formula & symmetry & system & experiment & theory & remark & result \\
\hline
InAl2N3 & P-3m1 & at 12 GPa & - & TASK & - & computed smallest direct gap 4.569 eV \\
Cs2AgAs & Cmcm & under biaxial strain of +3% in the (001) plane & - & r2SCAN+D4 & - & computed smallest direct gap 1.358 eV \\
CH4 & C2/c & at 8 GPa & - & HSE06+D3 & - & computed smallest direct gap 10.02 eV \\
RbLiZnSe2 & I-4m2 & - & - & SCAN0 & - & computed smallest direct gap 3.898 eV \\
Cu2ZnSiS4 & Pmn2_1 & (001) plane strained biaxially by +1.5%, remaining dimensions unchanged & unstrained Cu2ZnSiS4 (wurtz-stannite, Pmn21): smallest direct gap 3.39 eV (single crystal, E perpendicular to c, extrapolated to 0 K, piezoreflectance) & r2SCAN+rVV10 & - & computed smallest direct gap 1.615 eV \\
AlN & R3m & +0.8% [0001] uniaxial strain & AlN (F-43m): smallest direct gap 5.93 eV (film, spectroscopic ellipsometry) & DSH & - & computed smallest direct gap 6.464 eV \\
CsYSnCl6 & P312 & under biaxial strain of -2.25% in the (0001) plane & - & HSE & - & computed smallest direct gap 4.936 eV \\
NaK2AlF6 & Fm-3m & - & - & GGA-PBEsol & - & computed smallest direct gap 7.032 eV \\
ordered NaMg0.5Hg0.5F3 & R3 & ε = +1% along [1-100], all other strain components zero & - & GW (G0W0 from PBE) & - & computed smallest direct gap 6.073 eV \\
pyroxene-type BiGaO3 & - & ε = +2.4% along [001], all other strain components zero & - & HSE & - & computed smallest direct gap 3.193 eV \\
InB3N4 & P-43m & at 3 GPa & - & M06-SX & - & computed smallest direct gap 5.040 eV \\
In2Al5P4As3 & R3m & - & - & HSE & - & computed smallest direct gap 1.925 eV; hole mass (harmonic mean over directions) 0.312 m_e \\
MgAl2O4 & Cmcm & +1% [001] uniaxial strain & - & r2SCANh & - & computed smallest direct gap 7.001 eV \\
SrSiO3 & R-3 & - & - & r²SCAN & - & computed smallest direct gap 6.190 eV \\
S & P3_221 & - & - & GLLB-SC & doubtful: the cells may differ in a second way, such as a distortion that only some of them made, so their differences needn't come from the stated change & computed smallest direct gap 3.897 eV \\
ZnPbF6 & R-3 & +3% [1-100] uniaxial strain & - & QSGW & - & computed smallest direct gap 7.665 eV \\
Na2ScSbS4 & P2/m & - & - & AK13 & - & computed smallest direct gap 2.014 eV \\
ordered Cd0.25Zn0.75S0.75Te0.25 & Cm & +3% [100] uniaxial strain & - & revPBE0 & - & computed smallest direct gap 1.795 eV; energy relative to the unstrained cell 4.419 meV/atom; uniaxial stress, positive in tension 1.993 GPa \\
CsMgAgSe2 & Cmme & - & - & HSE & - & computed smallest direct gap 3.066 eV \\
ordered TiPtGe0.5Si0.5 & R3m & - & - & HSE & - & computed smallest direct gap 2.034 eV \\
MgZn2SSe2 & I-4m2 & (100) plane strained biaxially by +3%, remaining dimensions unchanged & - & HSE & - & computed smallest direct gap 2.678 eV \\
KLiS & P63/mmc & - & - & DFT-LDA & - & computed smallest direct gap 2.506 eV \\
MgTl2SiTe4 & I-42m & +3% uniaxial strain along [100], other dimensions held & - & HSE & - & computed smallest direct gap 1.241 eV; energy relative to the unstrained cell 2.666 meV/atom; uniaxial stress, positive in tension 0.833 GPa \\
MgO & - & shear strain of +1.5% between the [001] and [110] directions & unstrained MgO (Fm-3m): band gap 7.8 eV & GGA-PBEsol & - & computed smallest direct gap 4.561 eV \\
BiSO & I4/mmm & - & - & HSE & - & computed smallest direct gap 1.738 eV; hole mass (harmonic mean over directions) 0.340 m_e \\
CdO & F-43m & at 9 GPa & CdO (rocksalt, Fm-3m) at ambient pressure: smallest direct gap 2.35 eV (direct optical gap) & TPSSh & - & computed smallest direct gap 0.443 eV \\
Sr3SSe2 & P-3m1 & +0.5% uniaxial strain along [1-100] & - & WC & - & computed smallest direct gap 2.677 eV \\
ScNaSe2 & R3m & - & - & HSE & - & computed smallest direct gap 2.941 eV \\
O3-type NaCoO2 & - & under biaxial strain of +2% in the (0001) plane & - & GGA-PBEsol & doubtful & computed smallest direct gap 1.003 eV \\
Cu2CdSiS2Te2 & C2 & +2% [001] uniaxial strain & - & DD-r2SCANH & - & computed smallest direct gap 1.664 eV \\
Cu4TiTe4 & I-42m & - & - & DSH & - & computed smallest direct gap 2.049 eV \\
GeTe2 & P21/c & - & - & HSE06+D3(BJ) & - & computed smallest direct gap 0.969 eV \\